Simulation summary

crystal	symmetry	method	result	experiment
Rb2CdZnSb2	P-6m2	r²SCAN	cell length a 4.718 Å; lattice parameter c 11.14 Å; crystal density 4.582 g/cm^3; nearest-neighbor distance averaged over all atoms 3.110 Å	-
monoclinic Ca5P8	C2/m	r²SCAN	cell length a 6.912 Å; cell parameter along the b axis 11.90 Å; lattice parameter c 7.487 Å; crystal density 2.545 g/cm^3; nearest-neighbor distance averaged over all atoms 2.450 Å; conventional-cell β 108.2 °	a = 6.899, b = 11.883 Å (experimental cell quoted from ICSD 74854, on the paper's own axes)